When AlAs₆In₆P (Cm) (-1% biaxial strain in the (010) plane) is calculated with DFT (PBEsol), the volume is 27 Å³ per atom.
When Nb₃Ta (Fm3̄m) is calculated with r2SCAN meta-GGA, the volume is 18 Å³ per atom.
We ran PET-OMat-S (machine-learned potential) on LaLiNi (P6̄2m) and found that its lowest optical phonon at the zone centre (negative if imaginary) is 69.91 cm⁻¹.
When alpha-Ti (+2.25% uniaxial strain along [0001], other dimensions held) is calculated with GFN1-xTB (tight binding), the energy relative to the unstrained cell is 8.630 meV/atom and the uniaxial stress, positive in tension is 4.709 GPa.
Experiment gives unstrained HfS2 (CdI2-type layered hexagonal, P-3m1) a band gap of 2.01 eV (single crystal, 300 K, optical absorption). When 1T-HfS2 (P-3m1) (+3% biaxial strain in the (0001) plane, other dimensions held) is calculated with GW (G0W0@PBE), the calculated band gap is 2.1 eV.
We ran Tersoff (force field) on Ge₇Si (Cmm2) (+1% biaxial strain in the (001) plane) and found that its energy relative to the unstrained cell is 2.492 meV/atom and its mean in-plane stress, positive in tension is 1.743 GPa.
We ran WC on Al₃InO₆ (Cm) (-1.5% biaxial strain in the (100) plane) and found that its hole mass (harmonic mean over directions) is 2.977 m_e.
We ran PET-MAD-S 1.6 (machine-learned potential) on CdMgSe₂ (R3m) (on the lattice of MgZnSe2) (remark: without LO-TO splitting) and found that its top optical phonon is 336 cm⁻¹.
Experimentally, HfSe2 (P-3m1) has a density of 7.46 g/cm³ and a = 3.748 Å (CdI2 type). We ran rVV10 on 1T-HfSe₂ (P3̄m1) and found that its density is 7.227 g/cm³, its mean distance to the nearest neighbour is 2.706 Å, its lattice constant a is 3.794 Å, its lattice constant c is 6.201 Å and its mean distance from the Hf site to its 6 nearest neighbours is 2.706 Å.
We ran DFT (PBEsol) on Sn2Si3Ge5 (R3m) (+6.75% shear strain between [010] and [001]) and found that its mean distance to the nearest neighbour is 2.440 Å, its shortest distance from Ge to its first shell of neighbours is 2.394 Å and its longest distance from Ge to its first shell of neighbours is 2.644 Å.
When MoN₂W (P3̄m1) (+4.5% shear strain between [0001] and [1-100]) is calculated with MACE-MPA-0 (machine-learned potential), the energy relative to the unstrained cell is 13.42 meV/atom and the shear stress is 9.577 GPa.
Experimentally, Al (Fm-3m) has a volume of 16.60 Å³/atom (diffraction). When Al is calculated with DFT (PBE), the volume is 17 Å³ per atom.
When Al₃O₆Sc (R3̄) is calculated with r2SCAN meta-GGA, the calculated band gap is 5.6 eV.
We ran DFT (PBE) on a 2D slab of As₂PbSn (remark: doubtful) and found that its electron affinity is 3.6 eV.
When Ca2Fe3O5 (C2/m) is calculated with PBE+U, the largest spin moment on one atom is 3.680 μB.
We ran HSE06 hybrid DFT on a sheet of Sb2S3 (+1% biaxial strain in its plane) and found that its calculated band gap is 2.0 eV.
We ran DFT (PBEsol) on Ni3Sb2PBr (C2) (+0.75% uniaxial strain along [100]) and found that its longest distance from Br to its first shell of neighbours is 2.411 Å.
When CaO₂SSn (P4/mmm) is calculated with MACE-MPA-0 (machine-learned potential), the energy of formation is -1.6 eV per atom.
When CdHg₂MgSTe₃ (Amm2) is calculated with PET-OMat-S (machine-learned potential), the volume is 33 Å³ per atom.
When In₂STe (Ima2) is calculated with DFT (PBE), the lowest optical phonon at the zone centre (negative if imaginary) is -37.61 cm⁻¹.
When AuBaFTe (P4/nmm) is calculated with SevenNet-l3i5 (machine-learned potential), the lowest optical phonon at the zone centre (negative if imaginary) is -50.88 cm⁻¹.
We ran r2SCAN meta-GGA on CuPt-ordered AsIn₂Sb (remark: doubtful: it includes the strain energy of another functional's geometry) and found that its energy of formation is -0.3 eV per atom.
We ran DFT (PBEsol) on MnPt (R3̄m) (remark: not the ground state) and found that its net moment is 2.0 μB per atom.
We ran RPBE on CoNiPtSi₆ (I4mm) and found that its calculated band gap is 0.0 eV.
In experiments on Al2Cu (I4/mcm), the formation enthalpy is -9.75 kcal/mol (298 K). When fluorite-type Al₂Cu (started as Fm-3m) is calculated with MACE-MPA-0 (machine-learned potential), the energy of formation is -0.2 eV per atom.
As measured, GeTe (Fm-3m) has a = 6.01 Å (rocksalt) and a density of 6.14 g/cm³ (halite). We ran DFT (PBE) on cubic GeTe and found that its lattice constant a is 6.000 Å, its density is 6.158 g/cm³ and its mean distance to the nearest neighbour is 3.000 Å.
We ran DFT-LDA on Cu₂HfO₄V (P4/mmm) (at 16 GPa) and found that its net moment is 0.3 μB per atom.
Measurements on ThAu2 (P6/mmm) find a volume of 22.25 Å³/atom (diffraction). When ThAu2 (P6/mmm) is calculated with DFT (PBEsol), the volume is 22 Å³ per atom.
We ran DFT (PBEsol) on GeSi (Cc) and found that its lattice constant a is 7.861 Å, its lattice constant b is 15.71 Å, its lattice constant c is 6.804 Å, its density is 3.899 g/cm³, its mean distance to the nearest neighbour is 2.385 Å and its β of the conventional cell is 125.3 °.
When PdNi9Al2 (P4/mmm) (-1% biaxial strain in the (001) plane) is calculated with EAM (force field), the volume is 12 Å³ per atom.
Experiment gives AlGaO3 (alloy, R-3c) a band gap of 6.45 eV (film, XPS energy-loss onset). When AlGaO₃ (Cm) (+1.5% uniaxial strain along [100]) is calculated with DFT (PBE), the calculated band gap is 3.0 eV.
We ran DFT (PBEsol) on S₂Sb (C2/c) and found that its volume is 23 Å³ per atom.